First-principles data

r²SCAN gives TiO2(B) (C2/m) (+1% uniaxial strain along [010]) a cell parameter a of 12.14 Å, a unit cell dimension b of 3.771 Å, a length of lattice vector c of 6.544 Å, a crystallographic density Dx of 3.702 g/cm3, an average nearest-neighbor distance of 1.855 Å and a shortest O nearest-neighbour distance of 1.764 Å. In the lab, TiO2 (C2/m) shows a = 12.197, b = 3.754, c = 6.535 Å (on the paper's own axes). In the lab, unstrained TiO2 (TiO2(B), monoclinic, C2/m) shows a density of 3.73 g/cm³.